DFT results

Q: What does GFN1-xTB (tight binding) give for In4Ga6ScAlN12 (Cm)?
A: The arithmetic mean of the Voigt and Reuss shear moduli is 37.99 GPa, the VRH Young's modulus is 100.0 GPa, the highest Γ-point phonon frequency of the simulation cell is 551.2 1/cm, the E_mix (ref. In2Ga3AlN6 and In2Ga3ScN6, both Pm) is 3.093 meV atom⁻¹, the isotropic Poisson ratio (VRH) is 0.316 and the polycrystalline longitudinal sound velocity is 5.021 km/s.

Q: What does DFT-PBE give for L12 TiNi3?
A: The arithmetic mean of the Voigt and Reuss shear moduli is 93.06 GPa, the VRH Young's modulus is 240.0 GPa, the highest Γ-point phonon frequency of the simulation cell is 264.8 1/cm, the isotropically averaged Drude plasma energy is 2.495 eV, the directionally averaged resistivity–mean free path product is 32.55 10⁻¹⁶ Ω m² and the ΔE_mix vs. Fm-3m Ti and Fm-3m Ni is -485.4 meV atom⁻¹.

Task: estimate the DFT-PBEsol result for Pb4SnSe5 (I4/mmm).
Answer: arithmetic mean of the Voigt and Reuss shear moduli 30.19 GPa, VRH Young's modulus 76.27 GPa, elastic stiffness c11 92.24 GPa, elastic stiffness c12 57.13 GPa, elastic stiffness c13 11.30 GPa and elastic stiffness c33 138.9 GPa

Task: estimate the PET-OMAD-S (machine-learned potential) result for rock salt tin monophosphide (Fm-3m).
Answer: arithmetic mean of the Voigt and Reuss shear moduli 43.33 GPa, VRH Young's modulus 109.7 GPa, elastic stiffness c11 175.2 GPa, elastic stiffness c12 29.45 GPa, elastic stiffness c44 30.16 GPa and isotropic Poisson ratio (VRH) 0.266

Q: What does PET-OMat-S (machine-learned potential) give for IrPtSi2 (Pmn21)?
A: The arithmetic mean of the Voigt and Reuss shear moduli is 95.82 GPa and the VRH Young's modulus is 248.3 GPa.

Task: estimate the SevenNet-0 (machine-learned potential) result for MnFeNi2 (P4/mmm).
Answer: arithmetic mean of the Voigt and Reuss shear moduli 37.31 GPa, VRH Young's modulus 99.82 GPa, elastic stiffness c11 161.6 GPa, elastic stiffness c12 32.51 GPa, elastic stiffness c13 117.0 GPa and elastic stiffness c33 186.6 GPa

Q: What does SevenNet-l3i5 (machine-learned potential) give for CdGePAs (R3m)?
A: The arithmetic mean of the Voigt and Reuss shear moduli is 16.61 GPa, the VRH Young's modulus is 44.46 GPa, the elastic stiffness c11 is 69.70 GPa, the elastic stiffness c12 is 40.28 GPa, the elastic stiffness c13 is 27.06 GPa and the elastic stiffness c33 is 84.33 GPa.

Task: estimate the MACE-MPA-0 (machine-learned potential) result for AuCu3Sn4 (P-3m1).
Answer: arithmetic mean of the Voigt and Reuss shear moduli 21.99 GPa, VRH Young's modulus 59.82 GPa, elastic stiffness c11 94.32 GPa, elastic stiffness c12 67.57 GPa, elastic stiffness c13 48.90 GPa and elastic stiffness c33 122.5 GPa

Q: What does PET-MAD-S 1.6 (machine-learned potential) give for Ge4Te3S (Pm-3m)?
A: The arithmetic mean of the Voigt and Reuss shear moduli is 38.85 GPa, the VRH Young's modulus is 94.32 GPa, the highest Γ-point phonon frequency of the simulation cell is 111.3 1/cm, the isotropic Poisson ratio (VRH) is 0.214, the polycrystalline longitudinal sound velocity is 4.280 km/s and the transverse wave speed cT in a polycrystalline solid is 2.583 km/s.

Q: What does GFN1-xTB (tight binding) give for Ge7Si5 (C2)?
A: The arithmetic mean of the Voigt and Reuss shear moduli is 38.57 GPa, the VRH Young's modulus is 98.78 GPa, the isotropic Poisson ratio (VRH) is 0.280 and the empirically estimated Vickers hardness is 5.825 GPa.

Task: estimate the MACE-MPA-0 (machine-learned potential) result for In3PAsSb (P3m1).
Answer: arithmetic mean of the Voigt and Reuss shear moduli 19.29 GPa, VRH Young's modulus 51.28 GPa, elastic stiffness c11 81.47 GPa, elastic stiffness c12 36.31 GPa, elastic stiffness c13 31.77 GPa and elastic stiffness c33 87.61 GPa

Q: What does DFT-PBEsol give for Cs6OBr3Cl (R-3c)?
A: The arithmetic mean of the Voigt and Reuss shear moduli is 7.04 GPa, the VRH Young's modulus is 17.70 GPa, the elastic stiffness c11 is 19.66 GPa, the elastic stiffness c12 is 7.34 GPa, the elastic stiffness c13 is 7.53 GPa and the elastic stiffness c33 is 25.91 GPa.

Q: What does DFT-PBE give for InAlSbAs (P3m1) (remark: doubtful: the k-mesh, or the interpolation on it, may be too coarse)?
A: The arithmetic mean of the Voigt and Reuss shear moduli is 23.20 GPa, the VRH Young's modulus is 60.02 GPa, the elastic stiffness c11 is 80.95 GPa, the elastic stiffness c12 is 39.16 GPa, the elastic stiffness c44 is 19.82 GPa and the isotropic Poisson ratio (VRH) is 0.294.

Q: What does PET-OMat-S (machine-learned potential) give for Fe3CoNi4B4 (Amm2)?
A: The arithmetic mean of the Voigt and Reuss shear moduli is 110.5 GPa, the VRH Young's modulus is 286.4 GPa, the highest Γ-point phonon frequency of the simulation cell is 539.1 1/cm, the E_mix (ref. FeNiB and CoNiB, both Fmmm) is -0.764 meV atom⁻¹, the isotropic Poisson ratio (VRH) is 0.296 and the polycrystalline longitudinal sound velocity is 6.922 km/s.

Q: What does MACE-MPA-0 (machine-learned potential) give for Cs2NbSbO6 (Fm-3m)?
A: The arithmetic mean of the Voigt and Reuss shear moduli is 94.08 GPa, the VRH Young's modulus is 228.7 GPa, the highest Γ-point phonon frequency of the simulation cell is 631.0 1/cm, the isotropic Poisson ratio (VRH) is 0.216, the polycrystalline longitudinal sound velocity is 6.276 km/s and the transverse wave speed cT in a polycrystalline solid is 3.779 km/s.

Task: estimate the SevenNet-l3i5 (machine-learned potential) result for TiSiO4 (Pmc21).
Answer: arithmetic mean of the Voigt and Reuss shear moduli 22.68 GPa, VRH Young's modulus 47.38 GPa, isotropic Poisson ratio (VRH) 0.045, polycrystalline longitudinal sound velocity 4.912 km/s, transverse wave speed cT in a polycrystalline solid 3.391 km/s and ΘD (elastic) 407.2 K

Task: estimate the PET-MAD-S 1.6 (machine-learned potential) result for SrLaBi (I4/mmm).
Answer: arithmetic mean of the Voigt and Reuss shear moduli 21.59 GPa, VRH Young's modulus 53.52 GPa, elastic stiffness c11 52.88 GPa, elastic stiffness c12 18.37 GPa, elastic stiffness c13 23.53 GPa and elastic stiffness c33 78.85 GPa

Task: estimate the PET-OMat-S (machine-learned potential) result for Ag3CuSn2 (Immm).
Answer: arithmetic mean of the Voigt and Reuss shear moduli 22.38 GPa, VRH Young's modulus 60.78 GPa, isotropic Poisson ratio (VRH) 0.358, polycrystalline longitudinal sound velocity 3.416 km/s, transverse wave speed cT in a polycrystalline solid 1.608 km/s and ΘD (elastic) 198.6 K

Q: What does PET-OMAD-S (machine-learned potential) give for Pt2AgCu3 (Amm2)?
A: The arithmetic mean of the Voigt and Reuss shear moduli is 52.77 GPa, the VRH Young's modulus is 143.8 GPa, the isotropic Poisson ratio (VRH) is 0.362, the polycrystalline longitudinal sound velocity is 4.163 km/s, the transverse wave speed cT in a polycrystalline solid is 1.935 km/s and the ΘD (elastic) is 272.3 K.

Task: estimate the CHGNet 0.3.0 (machine-learned potential) result for 3C-silicon carbide.
Answer: arithmetic mean of the Voigt and Reuss shear moduli 44.31 GPa, VRH Young's modulus 124.5 GPa, elastic stiffness c11 250.3 GPa, elastic stiffness c12 203.7 GPa, elastic stiffness c44 68.01 GPa and isotropic Poisson ratio (VRH) 0.405
In the lab, it shows a shear modulus of 186 GPa (β), a Young's modulus of 410 GPa (beta, ceramic, sintered), a C11 of 395 GPa, a C12 of 142 GPa (cubic), a C44 of 256 GPa (zinc blende (3C, beta), quoted earlier experiment) and a Poisson's ratio of 0.14 (3C (β)).

Q: What does PET-OMat-S (machine-learned potential) give for W4Al4BiSb3 (Imm2)?
A: The arithmetic mean of the Voigt and Reuss shear moduli is 107.9 GPa, the VRH Young's modulus is 259.4 GPa, the highest Γ-point phonon frequency of the simulation cell is 326.7 1/cm and the E_mix (ref. WAlBi and WAlSb, both I4mm) is 6.204 meV atom⁻¹.

Task: estimate the DFT-PBE result for Pb2SnS2Se (P3m1).
Answer: arithmetic mean of the Voigt and Reuss shear moduli 21.82 GPa, VRH Young's modulus 55.65 GPa, elastic stiffness c11 76.52 GPa, elastic stiffness c12 29.43 GPa and elastic stiffness c13 27.85 GPa

Task: estimate the SevenNet-l3i5 (machine-learned potential) result for Zr5CN4 (I4/mmm).
Answer: arithmetic mean of the Voigt and Reuss shear moduli 126.1 GPa, VRH Young's modulus 322.4 GPa, elastic stiffness c11 404.9 GPa, elastic stiffness c12 195.9 GPa, elastic stiffness c13 132.1 GPa and elastic stiffness c33 452.4 GPa

Task: estimate the EAM (force field) result for FeCo2Ni4 (R-3m).
Answer: arithmetic mean of the Voigt and Reuss shear moduli 68.29 GPa, VRH Young's modulus 180.3 GPa, elastic stiffness c11 294.5 GPa, elastic stiffness c12 119.8 GPa, elastic stiffness c13 90.36 GPa and elastic stiffness c33 315.1 GPa

Task: estimate the MACE-MPA-0 (machine-learned potential) result for Sr2HfZrO6 (C2/m).
Answer: arithmetic mean of the Voigt and Reuss shear moduli 83.61 GPa, VRH Young's modulus 212.4 GPa, highest Γ-point phonon frequency of the simulation cell 762.6 1/cm, E_mix (ref. SrZrO3 and SrHfO3, both Imma) 1.079 meV atom⁻¹, isotropic Poisson ratio (VRH) 0.271 and polycrystalline longitudinal sound velocity 6.477 km/s

Task: estimate the DFT-r2SCAN result for Si2SnGe (Pmm2).
Answer: arithmetic mean of the Voigt and Reuss shear moduli 49.74 GPa and VRH Young's modulus 121.5 GPa

Task: estimate the PET-OMat-S (machine-learned potential) result for YScIn2N4 (Pmm2).
Answer: arithmetic mean of the Voigt and Reuss shear moduli 86.73 GPa, VRH Young's modulus 219.9 GPa, isotropic Poisson ratio (VRH) 0.268, polycrystalline longitudinal sound velocity 6.412 km/s, transverse wave speed cT in a polycrystalline solid 3.612 km/s and ΘD (elastic) 507.5 K

Task: estimate the PET-OMAD-S (machine-learned potential) result for Sn5Si3 (P-43m).
Answer: arithmetic mean of the Voigt and Reuss shear moduli 23.90 GPa, VRH Young's modulus 62.06 GPa, highest Γ-point phonon frequency of the simulation cell 323.4 1/cm and ΔE_mix vs. Fd-3m Si and Fd-3m Sn 128.0 meV atom⁻¹

Task: estimate the SevenNet-l3i5 (machine-learned potential) result for Ca2Zr2SO5 (Pmn21).
Answer: arithmetic mean of the Voigt and Reuss shear moduli 59.96 GPa, VRH Young's modulus 153.2 GPa, highest Γ-point phonon frequency of the simulation cell 703.8 1/cm, E_mix (ref. CaZrO3 and CaZrS3, both Pnma) 49.66 meV atom⁻¹, isotropic Poisson ratio (VRH) 0.277 and polycrystalline longitudinal sound velocity 6.825 km/s

Q: What does DFT (LDA) give for rock salt calcium selenide (Fm-3m)?
A: The arithmetic mean of the Voigt and Reuss shear moduli is 38.94 GPa, the VRH Young's modulus is 95.02 GPa, the elastic stiffness c11 is 130.5 GPa, the elastic stiffness c12 is 19.56 GPa, the elastic stiffness c44 is 30.63 GPa and the isotropic Poisson ratio (VRH) is 0.220.

Task: estimate the PET-OMat-S (machine-learned potential) result for Cs4IBr3 (Pm-3m).
Answer: arithmetic mean of the Voigt and Reuss shear moduli 4.72 GPa, VRH Young's modulus 12.13 GPa, E_mix (ref. CsI and CsBr, both Fm-3m) 10.93 meV atom⁻¹, isotropic Poisson ratio (VRH) 0.284, polycrystalline longitudinal sound velocity 2.120 km/s and transverse wave speed cT in a polycrystalline solid 1.164 km/s

Task: estimate the PET-MAD-S 1.6 (machine-learned potential) result for Rb2PtI6 (Fm-3m).
Answer: arithmetic mean of the Voigt and Reuss shear moduli 6.18 GPa, VRH Young's modulus 15.59 GPa, elastic stiffness c11 16.70 GPa, elastic stiffness c12 8.00 GPa, elastic stiffness c44 7.82 GPa and isotropic Poisson ratio (VRH) 0.262